Ca3Al3TaSi2O14 (P321): calculated and measured properties

Density. Calculations give 4.006 g/cm³ with hybrid DFT (HSE06) and 4.02 g/cm³ with DFT (r2SCAN). Measurements give 4.04 g/cm³ (langasite type, single crystal, 298 K).

Static dielectric constant. Calculations give 14.5 with DFT (r2SCAN) and 17.07 with DFT (PBEsol). Measurements give 13.5 (in the basal plane, 295 K, free).